DFT results

beta-Ga2Se3 by HSE06+D3 → mean atomic volume 23.8 Å3/atom [measured: volume 24.56 Å³/atom (diffraction)]
TlAl3P2S2 (space group P3m1) by rev-vdW-DF2 → mean atomic volume 23.1 Å3/atom
BiBO3 (space group No. 9) by r2SCAN+rVV10 → mean atomic volume 12.6 Å3/atom [measured: BiBO3 (P21/c): volume 13.07 Å³/atom (diffraction)]
TaRhBa2O6 (space group No. 123) by r2SCAN → mean atomic volume 13.4 Å3/atom